First-principles data

crystal  space group  system  measured  method  remark  result
zinc-blende GaN  F-43m  at 8 GPa  GaN (F-43m) at ambient pressure: highest zone-centre phonon 552 cm⁻¹  r²SCAN  without LO-TO splitting  highest zone-center phonon 579 cm-1
tetragonal Au2BiIn2Sb  P-4m2, No. 115  -  -  HSE06  -  bulk modulus 71 GPa